{"compound": "ZrIrCuAl", "space_group": "P-43m", "method": "HSE", "remark": "doubtful: it includes the strain energy of another functional's geometry", "energy relative to the F-43m order [meV/atom]": 68.62}
{"compound": "AlN", "space_group": "F-43m", "system": "at 9 GPa", "method": "LAK", "volume [Å³/atom]": 10, "experiment": "AlN (P63mc) at ambient pressure: volume 10.43 Å³/atom (diffraction)"}
{"compound": "Ti2Nb2CrN5", "space_group": "R-3m", "system": "R-3m order with 29% unlike pairs", "method": "HISS", "calculated band gap [eV]": 0.0}
{"compound": "InB4N5", "space_group": "I-4", "method": "GFN1-xTB (tight binding)", "lowest optical phonon at the zone centre (negative if imaginary) [cm⁻¹]": 231.0}